Calculated properties

r2SCAN predicts that monoclinic Bi2ZnF8 (C2/m) has a shear modulus of 24.1 GPa, a Young's modulus of 64.8 GPa, a Poisson ratio of 0.35, a density of 6.64 g/cm³, a hydrostatic bulk modulus of 62.9 GPa and a universal anisotropy index of 8.0. r2SCAN gives tetragonal Mg4HfIn5 (P4/mmm) a unscreened plasma energy of free electrons of 6.09 eV, a least unscreened plasma energy over polarisations of 4.78 eV, a lowest plasmon of 12.20 eV, a plasmonic quality −ε1/ε2 at 633 nm of 0.76, a sunlight absorbed by an opaque piece of 24 % and a daylight through a 10 nm film of 16 %. r2SCAN gives orthorhombic Ti3RhPd2 (Pmmm) a field gradient Vzz (Rh) of -4.42 ×10²¹ V/m², a field gradient's asymmetry (Rh) of 0.65, a field gradient Vzz (Pd) of -2.82 ×10²¹ V/m², a field gradient's asymmetry (Pd) of 0.41, a quadrupole coupling size (Pd) of 45.0 MHz and a highest NQR line (Pd) of 13.1 MHz. r²SCAN+U+rVV10 gives trigonal KCaCrCl6 (P-31c) an energy above hull of 28 meV/atom and a density of 2.29 g/cm³. HSE06 gives tetragonal CaPtAu2 (P4/mmm) a computed band gap with spin-orbit coupling of 0.00 eV. r²SCAN+rVV10 predicts that monoclinic C17H18O2 (P21) has an energy above hull of 165 meV/atom, a cohesive energy of 4.96 eV/atom and a density of 1.28 g/cm³. r²SCAN+rVV10 gives orthorhombic BaGaN (Pmma) a resistivity times mean free path along worst axis of 114 ×10⁻¹⁶ Ω m². r²SCAN+U+rVV10 gives rhombohedral Cs2LiMoCl6 (R-3m) an electron density of states mass of 4.1 m_e, an effective density of conduction states at 300 K of 2.1e+20 per cm³, a distance to the next conduction band of its spin of 0.06 eV, a hole mass of 7.2 m_e, a hole density of states mass of 6.1 m_e and an effective density of valence states at 300 K of 3.8e+20 per cm³. r²SCAN+rVV10 predicts that orthorhombic Fr5NbO4F2 (Amm2) has a hole mass (along a) of 1.5 m_e, a hole mass (along b) of 32 m_e and a hole mass (along c) of 48 m_e. r²SCAN+rVV10 gives orthorhombic SnTeSe (Pmn21) a states at the Fermi level of 0.11 per eV per atom. r2SCAN predicts that monoclinic Ag2Pb3Bi7Cu3S16 (P21/m) has a volume of 23.6 Å³/atom. In experiments on it, the volume is 23.32 Å³/atom (diffraction). HSE06 predicts that Ra2CrPuO6 (Fm-3m) has a sizes of the largest moments within atomic spheres (Pu) of 2.88 μB and a sizes of the largest moments within atomic spheres (Cr) of 2.52 μB. r²SCAN+rVV10 gives orthorhombic CrO3 (Pnma) a bulk over shear modulus of 1.38, a longitudinal sound speed of 3.52 km/s, a transverse sound speed of 2.14 km/s, a mean sound speed of 2.36 km/s, a Debye temperature of 295 K and a minimum lattice thermal conductivity of 0.76 W/(m K). r2SCAN predicts that rhombohedral AcAmN2 (R-3m) has a site moments (Ac) of 0.05 μB, a site moments (Am) of 5.58 μB and a site moments (N) of -0.26 μB. r2SCAN gives orthorhombic Ca2Pd4Bi3 (Cmce) a mean Bader charge (Ca) of 1.42 e, a mean Bader charge (Pd) of -0.68 e and a mean Bader charge (Bi) of -0.04 e. r²SCAN+rVV10 predicts that Bi(N3)3 (P-1) has a volume of 13.4 Å³/atom. r2SCAN predicts that orthorhombic RhP2 (Pnnm) has a volume of 15.2 Å³/atom. r2SCAN predicts that RbNiPaS3 (Cmcm) has a distance to the next valence band of 0.00 eV. HSE06 gives Sr4MnRuO8 (P4/mmm) a sizes of the largest moments within atomic spheres (Mn) of 2.88 μB, a sizes of the largest moments within atomic spheres (Ru) of 1.18 μB and a sizes of the largest moments within atomic spheres (O) of 0.20 μB. r2SCAN gives tetragonal La8CoRh5 (I-4) a states at the Fermi level per eV per atom of its element (La 5d) of 0.75, a states at the Fermi level per eV per atom of its element (La 4f) of 0.074, a states at the Fermi level per eV per atom of its element (Co 3d) of 0.53 and a states at the Fermi level per eV per atom of its element (Rh 4d) of 0.20. r2SCAN gives rhombohedral Gd3BiRu4O14 (R-3m) a formation energy of -2.10 eV/atom. r2SCAN predicts that monoclinic Nb7Ga3 (C2/m) has a nearest neighbours (Nb–Ga) of 2.68 Å and a nearest neighbours (Nb–Nb) of 2.76 Å. r2SCAN gives tetragonal MgCuAs (P4/nmm) an elastic constant (C11) of 164 GPa, an elastic constant (C12) of 20.9 GPa, an elastic constant (C13) of 67.8 GPa, an elastic constant (C33) of 142 GPa, an elastic constant (C44) of 52.6 GPa and an elastic constant (C66) of 14.4 GPa. r2SCAN gives monoclinic CuNbSe2 (P21/m) a resistivity times mean free path along worst axis of 65.3 ×10⁻¹⁶ Ω m².